Compound; Case; Method; Remark; Maximum zone-center phonon frequency (no LO-TO splitting) [cm⁻¹]; experiment
tetragonal SrTiO3; +2.4% shear strain between [110] and [001]; PET-MAD-S 1.6 (machine-learned potential); without LO-TO splitting; 812; unstrained SrTiO3 (cubic perovskite, Pm-3m): highest zone-centre phonon 544 cm⁻¹ (single crystal, 300 K, infrared ellipsometry)